## LiSrSb in P-6m2
r2SCAN+rVV10 results
computed direct gap Eg^dir: 1.38 eV

## Cs2LiRhBr6 in P-3m1
DFT-HSE06 results
computed direct gap Eg^dir: 2.96 eV

## Cs3AsO4 in Imm2
DFT-HSE06 results
computed direct gap Eg^dir: 5.02 eV

## KCd4P3 in R-3m
DFT-HSE06 results
computed direct gap Eg^dir: 0.61 eV
ρ: 4.88 g/cm3
ΔE vs. competing phases: -36 meV atom⁻¹

## RbLiTiO3 in Cmcm
DFT-HSE06 results
computed direct gap Eg^dir: 5.21 eV

## NHF6 in R3m
DFT-HSE06 results
computed direct gap Eg^dir: 5.97 eV

## Sc2GaO3(BO3) in P21/m
DFT-r2SCAN results
computed direct gap Eg^dir: 4.88 eV

## SrLuCuTe3 in Cmcm
DFT-HSE06 results
computed direct gap Eg^dir: 1.52 eV

## Mg2WRe2O12 in P21/c
DFT-HSE06 results
computed direct gap Eg^dir: 4.69 eV

## SrTiN2 in P4/nmm
DFT-HSE06 results
computed direct gap Eg^dir: 1.96 eV
experimental value: band gap 1.63 eV (polycrystal, optical absorption edge)

## paraelectric SbSI
DFT-HSE06 results
computed direct gap Eg^dir: 2.43 eV
experimental value: smallest direct gap 1.88 eV (paraelectric, along c, 298 K, E parallel to c, absorption edge)

## PbO in P4/nmm
DFT-HSE06 results
computed direct gap Eg^dir: 3.15 eV
experimental value: smallest direct gap 2.84 eV (300 K, optical absorption)

## Cs2SrSb2O7 in C2/c
DFT-r2SCAN results
computed direct gap Eg^dir: 3.26 eV

## Na3SbS4 in I-43m
DFT-HSE06 results
computed direct gap Eg^dir: 3.14 eV

## TlThNS in P-3m1
DFT-HSE06 results
computed direct gap Eg^dir: 2.57 eV
ρ: 8.24 g/cm3

## LiBF4 in I41/amd
DFT-HSE06 results
computed direct gap Eg^dir: 11.74 eV